First-principles data

Crystal & Symmetry & Case & experiment & Functional & Remark & Result \\
\hline
ZrTa5CN5 & P3m1 & - & - & LDA & - & V/N 10.6 A^3/atom \\
orthorhombic LaGdCuO4 & Cmmm & - & - & HSE06 & doubtful & magnetization M 1.00 Bohr magnetons per atom \\
tetragonal NiY2O4 & I4/mmm & - & - & PBEsol & - & density of states within about 0.2 eV of the Fermi energy 0.230 states/eV per atom; near-EF spin polarization -59.91 %; maximum site-projected spin moment 0.391 Bohr magnetons \\
Janus SnSSe & P3m1 & - & - & GW (G₀W₀@PBE) & - & calculated min. direct gap 1.896 eV \\
Ga3Al5As8 & P3m1 & +2.4% biaxial strain in the (11-20) plane & - & LDA & - & V/N 23.1 A^3/atom \\
CdZnS2 & P3m1 & - & - & HSE06@PBE & - & calculated min. direct gap 2.360 eV \\
cubic GaSb & - & - & density = 5.6 g/cm³ (solid at its melting point), a = 6.12 Å (zincblende, 293 K) & PBEsol & - & crystallographic density Dx 5.568 g/cm³; average nearest-neighbor distance ⟨dNN⟩ 2.647 Å; a-axis length 6.113 Å; min. NN distance for Ga 2.647 Å \\
TiVSi & R3m & at 12 GPa & - & PBEsol & - & density of states within about 0.4 eV of the Fermi energy 0.884 states/eV per atom \\
orthorhombic BaI2 & - & uniaxial [100] strain of +2.25%, laterally clamped & - & PBE & - & strain energy 1.853 meV/atom; applied uniaxial stress (σ > 0 for tension) 0.586 GPa \\
trigonal BaSr2Zr3O9 & P-3m1 & - & - & rigid-ion Morse (force field) & - & bulk modulus B 181 GPa \\
hexagonal CdH2O2 & - & +4.5% strain applied along the [11-20] axis & - & GW (G₀W₀@PBE) & - & calculated min. direct gap 3.798 eV \\
triclinic Sc3Al2InN6 & P-1 & ordered, space group P-1, 36% unlike pairs & - & r2SCAN & - & formation energy -1.47 eV/atom \\
HfZrO4 & P-4m2 & +2% biaxial strain in the (001) plane & - & HSE06@PBE & - & calculated Eg 5.89 eV \\
NbW & Cmme & - & - & PBEsol & - & density of states within about 0.2 eV of the Fermi energy 0.613 states/eV per atom \\
tetragonal Pb4SnS3Se2 & I4mm & -0.5% strain applied along the [100] axis & - & r2SCAN & - & calculated min. direct gap 0.200 eV \\
Mg4Hg2SeSTe4 & C2 & - & - & r2SCAN & - & formation energy -0.83 eV/atom \\
CaNi2Si2 & I4/mmm & - & - & PBE & - & density of states within about 0.2 eV of the Fermi energy 0.598 states/eV per atom \\
InGaS2 & P-6m2 & on the lattice of InGaSe2 & - & PBEsol & - & average electron effective mass 0.15 m_e \\
GaAlSe3 & Cm & - & - & PBE+D3(BJ) & - & calculated min. direct gap 0.941 eV \\
monoclinic SnSi2O6 & C2 & - & - & PBE0@PBE & - & calculated Eg 5.83 eV \\
rhombohedral K2MoCl3Br3 & R3m & - & - & PBE & - & a-axis length 7.348 Å; unit cell dimension c 17.80 Å; crystallographic density Dx 3.113 g/cm³; average nearest-neighbor distance ⟨dNN⟩ 2.721 Å \\
cubic Mg3CdO4 & Pm-3m & - & - & LDA & - & V/N 10.2 A^3/atom \\
B2 AuZn & Pm-3m & biaxially strained by -3.6% in the (001) plane & - & LDA & doubtful & strain energy 6.283 meV/atom \\
trigonal HgCd3S3Se & P3m1 & - & - & WC & - & average electron effective mass 0.06 m_e \\
MoReSe4 & - & sheet & - & PBE & - & density of states within about 0.2 eV of the Fermi energy 0.485 states/eV per atom \\
hexagonal La2SSe2 & P-6m2 & - & - & PBEsol & - & hole effective mass mh* harmonically averaged over directions 0.432 m_e \\
dyscrasite (Ag3Sb) & Pmm2 & -2% strain applied along the [001] axis & unstrained Ag3Sb (Pmm2): volume = 18.93 Å³/atom (diffraction) & PBEsol & - & V/N 18.8 A^3/atom \\
SnGe6Pb & P3m1 & +2.25% biaxial strain in the (0001) plane, other dimensions held & - & vdW-DF-cx & - & density of states within about 0.2 eV of the Fermi energy 0.086 states/eV per atom \\
WCr2B3 & C2/m & - & - & PBE+rVV10L & doubtful: it includes the strain energy of another functional's geometry & formation energy -0.45 eV/atom \\
tetragonal Fe2Co2N & P4/mmm & biaxially strained by +1.6% in the (001) plane & - & PBE & - & out-of-plane strain normal to (001) -0.984 % \\
rhombohedral RbZn2BO3H2 & R32 & with the lattice vectors of RbZn2BO3F2 & - & SCAN & - & calculated Eg 4.57 eV \\
orthorhombic TiTaSiGe & Pmmm & - & - & PBEsol & - & a-axis length 3.573 Å; unit-cell parameter b 4.591 Å; unit cell dimension c 7.519 Å; crystallographic density Dx 8.874 g/cm³; average nearest-neighbor distance ⟨dNN⟩ 2.578 Å; minimum distance from Ta to its nearest neighbors 2.621 Å \\